First-principles data

## Ti3RhPt2 (space group P4/mmm)
PET-OMat-S (machine-learned potential) results
remark: without LO-TO splitting
highest Γ-point phonon frequency: 257 cm-1

## Sn3ZnO4 (space group Amm2)
DFT (LDA) results
mean atomic volume: 17 Å³ per atom

## BiIn₃Te₄ (space group I4/mmm)
DFT-PBEsol results
formation energy per atom: -0.2 eV per atom

## Zn₄BeSTe₄ (space group I4̄)
DFT-r2SCAN results
remark: without LO-TO splitting
highest Γ-point phonon frequency: 439 cm-1

## MgAuCa₂ (space group P4/mmm)
DFT-HSE06 results
C13: 29.51 GPa
C33: 48.54 GPa
C44: 26.99 GPa
ν (Hill average): 0.292
longitudinal acoustic velocity (polycrystalline average): 3.497 km s⁻¹
polycrystalline transverse sound velocity: 1.896 km s⁻¹

## chalcopyrite InAgTe₂, uniaxial strain ε = +1.5% along [110]
DFT-r2SCAN results
remark: without LO-TO splitting
highest Γ-point phonon frequency: 163 cm-1
experimental value: unstrained InAgTe2 (I-42d): highest zone-centre phonon = 168 cm⁻¹ (far-infrared reflectivity)

## Mg₂Si (space group Fm3̄m)
DFT (LDA) results
mean atomic volume: 20 Å³ per atom
experimental value: volume = 21.22 Å³/atom (diffraction)

## ordered Si₀.₇₅Ge₀.₂₅O₂ (space group Pmmm)
DFT-HSE06 results
calculated direct band gap: 6.217 eV

## Al₂PtMo (space group P4/mmm), -2% equibiaxial strain in (001)
rev-vdW-DF2 results
remark: without LO-TO splitting
highest Γ-point phonon frequency: 355 cm-1

## GaRb₃H₆ (space group Fm3̄m)
DFT-PBEsol results
formation energy per atom: -0.1 eV per atom

## NiPdAs (space group P6̄2m)
DFT-r2SCAN results
calculated Eg: 0.0 eV

## AlGa₂N₂As (space group P3m1)
SCAN results
DOS within ~0.2 eV of EF: 0.134 states/eV per atom